PET-MAD-S 1.6 (machine-learned potential) run on NbSiC₂ (P3m1) finished: polycrystalline shear modulus in the Voigt-Reuss-Hill approximation = 78.59 GPa, VRH Young's modulus = 208.5 GPa, C11 = 325.0 GPa, C12 = 74.23 GPa, C13 = 177.6 GPa, C33 = 326.9 GPa
PET-MAD-S 1.6 (machine-learned potential) run on hcp Hf (P63/mmc) finished: polycrystalline shear modulus in the Voigt-Reuss-Hill approximation = 48.93 GPa, VRH Young's modulus = 122.2 GPa, C11 = 145.9 GPa, C12 = 59.00 GPa, C13 = 29.54 GPa, C33 = 200.9 GPa; vs lab value: shear modulus = 56 GPa (hcp), Young's modulus = 143 GPa (hcp), C11 = 181.1 GPa (single crystal, 300 K), C12 = 77.2 GPa (hcp, single crystal, 298 K, contains 4.1 mass% Zr), C13 = 66 GPa (hcp, single crystal, 173 K, contains 4.1 mass% Zr), C33 = 196.9 GPa (single crystal, 300 K)
MACE-MPA-0 (machine-learned potential) run on Cd2WMoO8 (P2) finished: polycrystalline shear modulus in the Voigt-Reuss-Hill approximation = 37.33 GPa, VRH Young's modulus = 100.4 GPa, VRH Poisson's ratio = 0.345, longitudinal sound speed in the polycrystalline material = 4.891 km/s, polycrystalline transverse sound velocity = 2.378 km/s, Debye characteristic temperature from elastic data = 336.1 K
DFT (PBE) run on LiZnSbS4 (I-4), at 0.5 GPa finished: polycrystalline shear modulus in the Voigt-Reuss-Hill approximation = 13.08 GPa, VRH Young's modulus = 33.46 GPa, C11 = 36.35 GPa, C12 = 12.86 GPa, C13 = 23.78 GPa
DFT (PBE) run on rocksalt stannous telluride (Fm3̄m) finished: polycrystalline shear modulus in the Voigt-Reuss-Hill approximation = 26.73 GPa, VRH Young's modulus = 66.32 GPa, C11 = 118.7 GPa, C12 = 4.63 GPa, C44 = 15.21 GPa, VRH Poisson's ratio = 0.241; vs lab value: shear modulus = 20.8 GPa (isotropic average of measured elastic constants), Young's modulus = 51.2 GPa (ultrasonic pulse echo), C11 = 109.3 GPa (cubic, 293 K), C12 = 2.1 GPa (cubic, 293 K), C44 = 11.72 GPa (298 K), Poisson's ratio = 0.3 (ultrasonic pulse echo)
PET-MAD-S 1.6 (machine-learned potential) run on ordered Ga₂.₅Al₀.₅N₂P (P3m1) finished: polycrystalline shear modulus in the Voigt-Reuss-Hill approximation = 70.87 GPa, VRH Young's modulus = 181.8 GPa, C11 = 221.1 GPa, C12 = 87.92 GPa, C13 = 88.33 GPa, C33 = 290.2 GPa
PBE+U run on Cu2ScGaO4 (P-3m1) finished: polycrystalline shear modulus in the Voigt-Reuss-Hill approximation = 46.45 GPa, VRH Young's modulus = 125.0 GPa, C11 = 200.7 GPa, C12 = 74.09 GPa, C13 = 84.26 GPa
GFN1-xTB (tight binding) run on lonsdaleite germanium finished: polycrystalline shear modulus in the Voigt-Reuss-Hill approximation = 31.33 GPa, VRH Young's modulus = 81.76 GPa, relative energy (diamond lattice taken as zero) = 6.06 meV atom⁻¹; vs lab value: Ge (Fd-3m): Young's modulus = 138 GPa; Ge (diamond, Fd-3m): shear modulus = 56.6 GPa (isotropic polycrystal average)